Simulation summary

| compound | symmetry | case | measured | method | remark | result |
|---|---|---|---|---|---|---|
| Mg$_{5}$Se$_{2}$Te$_{3}$ | I$\bar{4}$m2 | under uniaxial strain of +1.6% in the [001] direction, other dimensions fixed | - | HSEsol | - | theoretical direct band gap 2.826 eV |
| Au2Al2SeTe3 | P3m1 | - | - | optB86b-vdW | doubtful: it includes the strain energy of another functional's geometry | E$_{form}$ -0.12 eV/atom |
| In$_{3}$GaP$_{4}$ | P$\bar{4}$m2 | - | - | HSE06 hybrid DFT | - | E$_{form}$ -0.36 eV/atom |
| MoAs2 | C2/m | +4.5% uniaxial strain along [001] | unstrained MoAs2 (C2): volume 16.77 Å³/atom (diffraction) | GGA-PBEsol | - | volume per atom 16.9 Å3/atom |
| GaB$_{2}$As$_{3}$ | I$\bar{4}$m2 | - | - | HSE06 hybrid DFT | - | theoretical direct band gap 1.215 eV |
| Rb$_{2}$LiOCl | P4/mmm | - | - | HSE06 hybrid DFT | - | theoretical band gap 3.32 eV |
| antimony selenobromide | P2$_{1}$/m | - | - | r2SCAN+D3(BJ) | without LO-TO splitting | highest phonon wavenumber at q = 0 (without LO–TO splitting) 218 cm^-1 |
| Mg2NbO3 | C2/m | - | - | HSE12 | - | volume per atom 9.6 Å3/atom |
| Cd$_{2}$Ge$_{2}$AsP$_{3}$ | C2 | [100] axis strained uniaxially by -1% | - | r2SCAN meta-GGA | - | elastic strain energy 0.561 meV atom⁻¹; stress along the uniaxial loading direction (positive for tension) -0.772 GPa |
| InFeNAs | R3m | - | - | GGA-PBEsol | - | total magnetic moment per atom 0.26 μ_B/atom |
| magnesium selenide | R3m | - | - | r2SCAN meta-GGA | - | volume per atom 26.3 Å3/atom |
| In2Ga2AlN5 | R3m | - | - | HSE12 | - | theoretical direct band gap 1.969 eV |